{"compound": "tetragonal Li₂TiGeO₅", "space_group": "P4/nmm, tetragonal", "method": "BLYP", "formation energy [eV/atom]": -2.44}
{"compound": "plattnerite (PbO₂)", "measured": "formation enthalpy -0.9584 eV/atom (plattnerite, 298.15 K)", "method": "r²SCAN+D4", "formation energy [eV/atom]": -1.01}
{"compound": "η-AuSn4", "space_group": "Ccce", "measured": "AuSn4 (η, PtSn4 type, Aea2): formation enthalpy -39.5 kJ/mol, or -0.0819 eV/atom", "method": "BEEF-vdW, with its ensemble's spread", "formation energy [eV/atom]": -0.03}
{"compound": "full-Heusler Ni₂HfSn", "method": "vdW-DF3-opt2", "formation energy [eV/atom]": -0.51}
{"compound": "Ti4Ni2O", "space_group": "Fd-3m", "method": "vdW-DF3-opt2", "formation energy [eV/atom]": -1.15}
{"compound": "Nb₂CAs MAX phase", "method": "r²SCAN+D3", "formation energy [eV/atom]": -0.78}
{"compound": "monoclinic Ba₃Sr₂Ti₅O₁₅", "space_group": "C2/m, monoclinic", "method": "optB86b-vdW", "formation energy [eV/atom]": -3.37}
{"compound": "LaCuOTe", "space_group": "P4/nmm", "method": "r²SCAN0", "formation energy [eV/atom]": -2.25}
{"compound": "beta-K3AlF6", "space_group": "I4/m", "measured": "K3AlF6 (tetragonal, I41/a): formation enthalpy -3326.3 kJ/mol (298 K)", "method": "optB86b-vdW", "formation energy [eV/atom]": -3.33}
{"compound": "green phase BaTm₂CuO₅", "method": "RPBE", "formation energy [eV/atom]": -2.55}
{"compound": "tetragonal LiLuF₄", "space_group": "I4₁/a, tetragonal", "method": "PBE+D3", "formation energy [eV/atom]": -3.73}
{"compound": "HgCdSBr", "space_group": "Cmmm", "method": "HSE06, corrected for spin-orbit coupling", "formation energy [eV/atom]": -0.33}
{"compound": "AgTaO3", "space_group": "R3c", "method": "HSE06+D3", "formation energy [eV/atom]": -2.06}
{"compound": "cubic NiSe₂", "measured": "formation enthalpy -108.78 kJ/mol", "method": "revPBE+D3", "remark": "D3 may have made this false", "formation energy [eV/atom]": -0.33}
{"compound": "Cs2PdSe8", "space_group": "I41/acd", "method": "BLYP", "formation energy [eV/atom]": -0.53}
{"compound": "vacancy-ordered double perovskite Rb₂SnBr₆", "space_group": "Fm3̄m, cubic", "method": "B3LYP", "formation energy [eV/atom]": -1.32}
{"compound": "chalcopyrite AgFeSe₂", "method": "revPBE+D3", "formation energy [eV/atom]": -0.16}
{"compound": "D-type Er₂S₃", "method": "revTPSS", "formation energy [eV/atom]": -2.15}
{"compound": "eta′-Cu₆Sn₅", "measured": "formation enthalpy -77.4 kJ/mol (η', 298 K)", "method": "rVV10", "formation energy [eV/atom]": 0.01}
{"compound": "L21 Pd₂HfAl", "method": "vdW-DF3-opt2", "formation energy [eV/atom]": -0.83}
{"compound": "delta-NbNi₃", "measured": "formation enthalpy -130 kJ/mol (give or take 0.049, by calorimetry)", "method": "r²SCAN+D4", "formation energy [eV/atom]": -0.28}
{"compound": "La10OSe14", "space_group": "I41/acd", "method": "rVV10", "formation energy [eV/atom]": -2.16}
{"compound": "Cs2HgSn3S8", "space_group": "P212121", "method": "MS2", "formation energy [eV/atom]": -0.68}
{"compound": "orthorhombic KV₄O₁₀", "space_group": "Cmcm, orthorhombic", "method": "HSEsol", "formation energy [eV/atom]": -2.47}
{"compound": "geversite (PtSb₂)", "measured": "formation enthalpy -159.6 kJ/mol (powder, high-temperature direct synthesis calorimetry)", "method": "revPBE+D3", "formation energy [eV/atom]": -0.49}
{"compound": "phenakite-type Li₂BeF₄", "measured": "formation enthalpy -2273 kJ/mol (298 K, Kubaschewski's thermochemical tables)", "method": "HSE06+D3", "formation energy [eV/atom]": -3.25}
{"compound": "B2 CoAl", "measured": "formation enthalpy -110 kJ/mol (thermochemical measurement)", "method": "BEEF-vdW", "formation energy [eV/atom]": -0.58}
{"compound": "cubic ScPd", "space_group": "Pm3̄m, cubic", "measured": "formation enthalpy -0.926 eV/atom", "method": "r²SCAN+D3", "formation energy [eV/atom]": -0.92}
{"compound": "cubic SrTiO3", "space_group": "Pm-3m", "measured": "formation enthalpy -1671 kJ/mol (298 K, Kubaschewski's thermochemical tables)", "method": "PET-OMat (a learned potential that was trained on PBE), at its own relaxed structure and not DFT's", "formation energy [eV/atom]": -3.13}
{"compound": "monoclinic K₃Cr₂P₃S₁₂", "space_group": "P2₁/c, monoclinic", "method": "vdW-DF2", "formation energy [eV/atom]": -0.78}
{"compound": "fergusonite SmNbO₄", "method": "BLYP", "formation energy [eV/atom]": -3.30}
{"compound": "cubanite (CuFe₂S₃)", "method": "vdW-DF2", "formation energy [eV/atom]": -0.52}